Calculated properties

According to DFT (LDA), delta-Ni₅Ga₃ has an electronic density of states near the Fermi level (within about 0.2 eV) of 0.484 states/eV per atom.
According to r2SCAN+rVV10, Ti₂Ni₇ (space group Fmmm, orthorhombic) has an electronic density of states near the Fermi level (within about 0.2 eV) of 0.947 states/eV per atom.
According to rVV10, V₂Se₃ (space group C2/m, monoclinic) (-1.6% uniaxial strain along [010]) (remark: doubtful: the average over energy may be far from the value at the Fermi level itself, and can even change the other way) has an electronic density of states near the Fermi level (within about 0.2 eV) of 0.472 states/eV per atom.
At the MS-PBEl level, Ti₂Rh (space group I4/mmm, tetragonal) (-3% uniaxial strain along [001]) shows an electronic density of states near the Fermi level (within about 0.2 eV) of 0.460 states/eV per atom, a mean magnitude of the group velocity on the Fermi surface of 4.024 10⁵ m/s, an energy relative to the unstrained structure of 8.702 meV per atom and a uniaxial stress (+ tensile, − compressive) of -5.809 GPa.
At the DFT-PBEsol level, D1a WNi₄ (-1.2% uniaxial strain along [110]) shows an electronic density of states near the Fermi level (within about 0.2 eV) of 0.932 states/eV per atom, an energy relative to the unstrained structure of 1.362 meV per atom and a uniaxial stress (+ tensile, − compressive) of -2.949 GPa.
At the DFT-PBEsol level, V₇Rh (space group Im3̄m, cubic) shows an electronic density of states near the Fermi level (within about 0.2 eV) of 1.195 states/eV per atom, a Voigt–Reuss–Hill shear modulus of 46.64 GPa, a Young's modulus (Voigt–Reuss–Hill average) of 130.6 GPa, an elastic stiffness coefficient c11 of 345.3 GPa, an elastic stiffness coefficient c12 of 153.8 GPa and an elastic stiffness coefficient c44 of 27.51 GPa.
According to DFT-r2SCAN, Ni₃Cu₂Al (space group C2/m, monoclinic) has an electronic density of states near the Fermi level (within about 0.2 eV) of 0.438 states/eV per atom.
At the DFT-PBEsol level, SrMgAg2In2 (space group P-3m1) (+1% biaxial strain in the (0001) plane, other dimensions held) shows an electronic density of states near the Fermi level (within about 0.2 eV) of 0.434 states/eV per atom and an average in-plane stress (tensile positive) of 1.477 GPa.
According to DFT (LDA), Fe₃Ge (space group Pm3̄m, cubic) (+2% biaxial strain in the (001) plane) has an electronic density of states near the Fermi level (within about 0.2 eV) of 0.945 states/eV per atom, a mean magnitude of the group velocity on the Fermi surface of 2.096 10⁵ m/s, a spin polarisation in the vicinity of the Fermi level of -66.92 % and a highest spin magnetic moment among all atomic sites of 2.247 Bohr magnetons. Experimentally, unstrained Fe3Ge (Pm-3m) has an ordered moment of 2.2 μB (for Fe, magnetization and Mossbauer spectroscopy).
At the HSE12 level, Zr2ZnAl (space group Pmmm) shows an electronic density of states near the Fermi level (within about 0.2 eV) of 0.507 states/eV per atom and a mean magnitude of the group velocity on the Fermi surface of 3.927 10⁵ m/s.
At the rev-vdW-DF2 level, Sn3Se5Te (space group Cm) (on the lattice of Mo3Se5Te) shows an electronic density of states near the Fermi level (within about 0.2 eV) of 0.460 states/eV per atom.
At the AM05 level, Sc5Co4Cu (space group P4/mmm) shows an electronic density of states near the Fermi level (within about 0.2 eV) of 0.513 states/eV per atom.